Simulation summary

Calculations on cubic WN₂ (tungsten dinitride) (Fd-3m) (under biaxial strain of +2.4% in the (001) plane) with MS1 yield a volume of 26.2 Å³/atom. In experiments on unstrained WN2 (R-3m), the volume is 13.18 Å³/atom (diffraction). With GGA-PBEsol, we obtain for MAX-phase niobium gallium carbide (under biaxial strain of +1.5% in the (0001) plane) a volume of 14.4 Å³/atom.